Calculated properties

Q: What does LDA give for Ba₄Ru₃O₁₀ (space group #64)?
A: The atomic volume is 13.9 Å³/atom.

Q: What does HSE06+D3 give for perite PbBiO₂Cl?
A: The lattice parameter a is 5.579 Å, the b lattice parameter is 12.162 Å and the cell length c is 5.526 Å.
In the lab, it shows a = 5.627, b = 12.425, c = 5.575 Å (diffraction, on the paper's own axes).

Q: What does HSE06 give for B2 PdAl (space group #221)?
A: The lattice parameter a is 3.052 Å.
Experimentally, it has a = 3.036 Å (CsCl type, high-temperature form).

Task: estimate the vdW-DF3-opt2 result for LiGdF₄ (space group #88).
Answer: isotropic shear modulus 30.5 GPa, polycrystalline elastic modulus E 81.4 GPa, ν_iso 0.333, elastic constant C11 113 GPa, elastic constant C12 56.1 GPa and elastic constant C13 62.4 GPa

Q: What does PBE give for AlB2-type TbB₂?
A: The E_form is -0.53 eV/atom.

Task: estimate the revPBE+D3 result for Ca5(PO4)3F (space group P63/m).
Answer: E_form -3.01 eV/atom
Measurements on Ca5(PO4)3F (P63/m) find a formation enthalpy of -3.3916 eV/atom (apatite, 298.15 K).

Task: estimate the PBE result for Li2ZnSnSe4 (space group Pc).
Answer: atomic volume 25.6 Å³/atom
In the lab, it shows a volume of 24.45 Å³/atom (296 K, diffraction).

Q: What does r2SCAN, Reuss's bound, as under hydrostatic pressure give for ReB₄ (space group #194)?
A: The bulk modulus B is 312 GPa.

Q: What does revPBE+D3 give for monoclinic Nd₂Ti₂O₇ (space group #4)?
A: The static relative permittivity is 38.7.
When it is measured, the static permittivity is 36 (ceramic, microwave).

Task: estimate the PBEsol result for CeSn₃ (space group #221).
Answer: isotropic shear modulus 37.4 GPa, polycrystalline elastic modulus E 94.9 GPa, ν_iso 0.270, elastic constant C11 105 GPa, elastic constant C12 50.8 GPa and elastic constant C13 50.8 GPa
As measured, CeSn3 (Pm-3m) has a Young's modulus of 69 GPa (nanoindentation) and a C11 of 81 GPa.

Q: What does vdW-DF3-opt2 give for CdSnP₂ chalcopyrite?
A: The lattice parameter a is 5.931 Å and the cell length c is 11.636 Å.
As measured, it has a = 5.901, c = 11.514 Å (chalcopyrite, 298 K).

Q: What does MS2 give for chalcopyrite TlCuSe₂?
A: The lattice parameter a is 5.869 Å and the cell length c is 11.798 Å.
In the lab, it shows a = 5.844, c = 11.65 Å (chalcopyrite, 298 K, low-temperature form).

Q: What does an optimally tuned hybrid with spin-orbit coupling give for Cs2Cd3Te4 (space group Ibam) (on the r2SCAN+rVV10 structure)?
A: The theoretical minimum vertical gap between the valence and conduction bands is 2.78 eV.
Measurements on Cs2Cd3Te4 (Ibam) find a band gap of 2.45 eV (direct).

Task: estimate the AM05 result for chalcopyrite ZnGeAs2 (space group I-42d).
Answer: E_form -0.14 eV/atom
Measurements on it find a formation enthalpy of -73.2 kJ/mol.

Task: estimate the r2SCAN+rVV10 result for LaAuSb₂ (space group #129).
Answer: lattice parameter a 4.436 Å and cell length c 10.594 Å
When LaAuSb2 (P4/nmm) is measured, a = 4.436, c = 10.432 Å (diffraction).

Task: estimate the optB88-vdW result for TiFe (space group #221).
Answer: isotropic shear modulus 95.7 GPa, polycrystalline elastic modulus E 247 GPa, ν_iso 0.292, elastic constant C11 390 GPa, elastic constant C12 102 GPa and elastic constant C13 102 GPa
Measurements on it find a C11 of 310 GPa (B2 (CsCl type), ultrasonic resonance and velocity) and a C12 of 86 GPa (B2 (CsCl type), ultrasonic resonance and velocity).